Calculated properties

Q: What does HSE06 give for ScNb3 (P63/mmc)?
A: The calculated band gap is 0.00 eV.

Q: What does r2SCAN give for orthorhombic MoHfTaC3 (Imm2)?
A: The calculated band gap is 0.00 eV.

Q: What does WC give for zinc-blende ZnS?
A: The volume is 19.7 Å³/atom.
As measured, it has a volume of 19.84 Å³/atom (diffraction).

Task: estimate the PBEsol result for BeHgPb2As4 (I-42m).
Answer: density of states within about 0.2 eV of the Fermi level 0.131 states/eV per atom